Simulation summary

* TaTiCSi (space group R3m): PBE (remark: without LO-TO splitting) highest optical phonon frequency at Γ 656 1/cm
* Ge2OS (space group P-4m2, tetragonal): rev-vdW-DF2 E_form -0.39 eV/atom
* Sn2Si3Ge5 (space group I-4m2), +3% biaxial strain in the (100) plane: PBEsol cell volume per atom 24.9 Å^3/atom
* PtSTe (space group P-6m2, hexagonal): PBE+D3(BJ) crystal density 9.592 g/cm³, average nearest-neighbour interatomic distance 2.594 angstrom, unit-cell parameter a 3.589 angstrom, cell parameter along the c axis 11.01 angstrom, mean distance between the platinum site and the 6 closest atoms 2.594 angstrom
* Cr3Hf2ZrN6 (chromium hafnium zirconium nitride) (space group Amm2, orthorhombic), 4 GPa: PBEsol spin polarisation in the vicinity of the Fermi level 9.65 %, largest single-site spin moment (m_max) 2.442 Bohr magnetons
* CoSO4F (space group C2/c, monoclinic): PBE+U E_form -1.76 eV/atom
* ordered In0.5Ga0.5N (space group P3m1, trigonal): HSEsol calculated minimum direct band gap 1.389 eV [measured: In0.5Ga0.5N (alloy, wurtzite, P63mc): band gap = 1.75 eV (film, 295 K, optical absorption)]
* Li2BiNbO6 (lithium bismuth niobium oxide) (space group R3, rhombohedral): PET-MAD-S 1.6 (machine-learned potential) cell volume per atom 11.0 Å^3/atom
* B4N3As (space group Pmm2, orthorhombic): SCAN density of electronic states g(E) within roughly 0.2 eV on either side of the Fermi level 0.014 states/eV per atom
* Si5C3Ge2 (space group Imm2, orthorhombic), +3% biaxial (001) strain at constant perpendicular cell length: SCAN density of electronic states g(E) within roughly 0.2 eV on either side of the Fermi level 0.079 states/eV per atom
* wurtzite AlN, shear strain of +1.2% between the [0001] and [1-100] directions: PBE wavenumber of the lowest-lying optical phonon at the Brillouin zone centre (negative if imaginary) 237.2 1/cm, average high-frequency dielectric constant 4.543 [measured: unstrained AlN (P63mc): electronic permittivity = 4.6]
* MoSe2, sheet: SCAN (remark: without LO-TO splitting) highest optical phonon frequency at Γ 350 1/cm
* ordered In0.5Ga0.5Sb (space group P3m1, trigonal): PBE unit-cell parameter a 4.533 angstrom, cell parameter along the c axis 7.477 angstrom, crystal density 5.341 g/cm³, average nearest-neighbour interatomic distance 2.745 angstrom
* Na5NiSO2 (space group P4/mmm, tetragonal), +2% biaxial (100) strain at constant perpendicular cell length: PBE total magnetic moment per atom 0.11 μB/atom
* WC-type TaN, -1.5% biaxial strain parallel to (0001): PBE wavenumber of the lowest-lying optical phonon at the Brillouin zone centre (negative if imaginary) 528.0 1/cm
* LaPd2Ge2 (space group I4/mmm), +6.75% shear strain between [100] and [001]: r²SCAN calculated E_gap 0.00 eV [measured: unstrained LaPd2Ge2 (I4/mmm): band gap = 0 eV (a metal, no gap)]
* Li2TaNbO6 (space group R-3), -0.75% uniaxial strain along [1-100]: PBE unit-cell parameter a 5.182 angstrom, cell parameter along the c axis 13.88 angstrom, crystal density 5.895 g/cm³, average nearest-neighbour interatomic distance 1.994 angstrom, minimum distance from O to its nearest neighbors 1.991 angstrom, longest O bond length in the first coordination shell 2.005 angstrom
* ordered Si0.5Sn0.5 (space group P6_3mc, hexagonal): PBEsol cell volume per atom 26.9 Å^3/atom
* ZrAlB4 (zirconium aluminum boride) (space group Pmmm, orthorhombic), +1% biaxial strain parallel to (001): PET-MAD-S 1.6 (machine-learned potential) wavenumber of the lowest-lying optical phonon at the Brillouin zone centre (negative if imaginary) 135.1 1/cm
* Zr-Sn-Al compound Zr2Sn3Al3 (space group P-4m2, tetragonal): PBE density of electronic states g(E) within roughly 0.2 eV on either side of the Fermi level 0.529 states/eV per atom
* HfTa2NbN4 (hafnium tantalum niobium nitride) (space group Cmmm, orthorhombic), 3 GPa: PBE cell volume per atom 10.9 Å^3/atom
* AlB2-type NbB2, +2.4% biaxial (0001) strain at constant perpendicular cell length: vdW-DF-cx density of electronic states g(E) within roughly 0.2 eV on either side of the Fermi level 0.338 states/eV per atom, mean Fermi speed 8.012 10⁵ m/s
* LaLuO3 (lanthanum lutetium oxide) (space group P3m1, trigonal), -1% biaxial strain parallel to (0001): PBEsol strain energy E_s 2.648 meV/atom, mean in-plane stress σ_∥ (positive = tensile) -2.820 GPa
* Co-Cu compound CoCu (space group P-6m2, hexagonal): r²SCAN cell volume per atom 11.3 Å^3/atom